First-principles data

We ran r2SCAN+U+rVV10 on calcite-type VBO3 and found that its volume per atom is 8.9 Å³/atom. As measured, VBO3 (R-3c) has a volume of 8.64 Å³/atom (diffraction).